At the GGA-PBEsol level, TlGa₃Al₄ (space group R3̄m) shows a density ρ of 5.886 g/cm^3, an a-axis lattice constant of 5.928 Å, a c of 14.50 Å, a mean separation ⟨d⟩ between gallium and its 12 closest neighbors of 2.963 Å and a mean separation ⟨d⟩ between thallium and its 12 closest neighbors of 2.963 Å.

According to GGA-PBE, MgCd₅O₆ (space group Cm) has a density ρ of 5.905 g/cm^3, an average nearest-neighbor distance ⟨d_NN⟩ of 2.141 Å, an a-axis lattice constant of 13.04 Å, a cell parameter along the b axis of 3.578 Å, a c of 8.473 Å and a lattice parameter β (conventional cell) of 103.9 deg.

At the GGA-PBEsol level, Ti₂Ni₂SiGe (space group P4̄m2) shows a density ρ of 6.084 g/cm^3, an average nearest-neighbor distance ⟨d_NN⟩ of 2.398 Å, a mean separation ⟨d⟩ between silicon and its 4 closest neighbors of 2.385 Å and a mean separation ⟨d⟩ between germanium and its 4 closest neighbors of 2.425 Å.

At the r2SCAN meta-GGA level, sulvanite-type Cu3TaSe4 (space group P-43m) shows a density ρ of 6.262 g/cm^3, an average nearest-neighbor distance ⟨d_NN⟩ of 2.447 Å, an a-axis lattice constant of 5.670 Å and a mean separation ⟨d⟩ between selenium and its 4 closest neighbors of 2.449 Å. As measured, it has a = 5.654 Å (powder).

At the GGA-PBEsol level, GaAl₄AsP₄ (space group I4̄) shows a density ρ of 2.997 g/cm^3, an average nearest-neighbor distance ⟨d_NN⟩ of 2.375 Å, an a-axis lattice constant of 8.704 Å, a c of 5.506 Å, a mean separation ⟨d⟩ between arsenic and its 4 closest neighbors of 2.445 Å and a mean separation ⟨d⟩ between phosphorus and its 4 closest neighbors of 2.369 Å.

At the GGA-PBEsol level, SnPb3F8 (space group Pm-3m) shows a density ρ of 7.333 g/cm^3, an average nearest-neighbor distance ⟨d_NN⟩ of 2.525 Å, an a-axis lattice constant of 5.868 Å, a mean separation ⟨d⟩ between lead and its 8 closest neighbors of 2.549 Å and a mean separation ⟨d⟩ between tin and its 8 closest neighbors of 2.517 Å.

According to GGA-PBE, TaNbAs2O10 (space group P4mm) has a density ρ of 5.171 g/cm^3, an average nearest-neighbor distance ⟨d_NN⟩ of 1.735 Å, an a-axis lattice constant of 6.794 Å, a mean separation ⟨d⟩ between niobium and its 5 closest neighbors of 1.949 Å and a mean separation ⟨d⟩ between tantalum and its 5 closest neighbors of 1.969 Å.

According to GGA-PBE, Fe3Pt6Ni2Ag (space group C2/m) has a density ρ of 15.11 g/cm^3, an average nearest-neighbor distance ⟨d_NN⟩ of 2.652 Å, an a-axis lattice constant of 9.328 Å, a cell parameter along the b axis of 5.536 Å, a c of 6.658 Å and a lattice parameter β (conventional cell) of 92.42 deg.